Simulation summary

PBE+D3(BJ) predicts that Ca8SCl15 (Cm) (middle pair) (remark: doubtful: the cells may differ in a second way, such as a distortion that only some of them made, so their differences needn't come from the stated change) has a pair binding energy (negative = bound) of -3.417 eV. PBEsol gives a neutral native Se interstitial in zinc-blende beryllium selenide (supercell of 54 atoms, under beryllium-rich conditions) an E$_f$ of 5.8 eV. LAK gives Bi at the Sn position (site 3 of 3) in S$_7$SeSn$_3$Ti (P3m1, trigonal) (1-in-9 replacement) a calculated largest spacing between adjacent energy levels near the Fermi level of 0.223 eV and a calculated HOMO-LUMO gap of 0.000 eV. SevenNet-0 (machine-learned potential) gives Al$_2$CaO$_6$Sn (R$\bar{3}$, rhombohedral) a Voigt–Reuss–Hill shear modulus of 59.05 GPa, a VRH Young's modulus of 151.1 GPa, an elastic modulus C$_{11}$ of 278.8 GPa, an elastic modulus C$_{12}$ of 97.68 GPa, an elastic modulus C$_{13}$ of 43.97 GPa and an elastic modulus C$_{33}$ of 157.0 GPa. SevenNet-0 (machine-learned potential) gives NbO$_6$Sr$_2$Ti (Fm$\bar{3}$m, cubic) an enthalpy of formation of -3.0 eV atom⁻¹. PBE gives a neutral N-site vacancy (next to 1 In and 3 Sc) in Al$_2$In$_3$N$_6$Sc (P3m1, trigonal) (periodic cell with 36 atoms) a mean radial displacement of the defect's first coordination shell (positive outward) of -0.064 Å and a largest displacement magnitude among host-lattice atoms of 0.206 Å. PBE+rVV10L gives BiNb2Ge2Sb (P4mm) a calculated band gap E$_g$ of 0.0 eV. vdW-DF-cx gives a (110)-oriented surface of zinc-blende cobalt mononitride (6.0-Å-thick slab) a density of states within about 0.2 eV of the Fermi energy of 0.779 states/eV per atom. Experimentally, Al (Fm-3m) has a volume of 16.60 Å³/atom (diffraction). PET-OMat-S (machine-learned potential) predicts that aluminium (Al) (R$\bar{3}$m, rhombohedral) has a volume of 24 A^3/atom. In the lab, the (110) surface of GaSb (F-43m) shows an ionisation energy of 4.91 eV ((110) face). PBE predicts that a (110)-oriented surface of cubic gallium(III) antimonide (4.4-Å-thick slab) has an ionization potential (IP) of 4.8 eV. PBE+D3(BJ) gives a sheet of InGaSe2 (R3m) (2 layers) an average distance from each atom to its closest neighbor of 2.571 Å, a vertical distance between the top and bottom atoms of 13.27 Å and a mean spacing of neighbouring layers of 8.147 Å. MACE-MPA-0 (machine-learned potential) predicts that a (010)-oriented surface of In$_2$STe$_2$ (Cm, monoclinic) (8.5-Å-thick slab) has a surface energy γ of 0.1 J/m².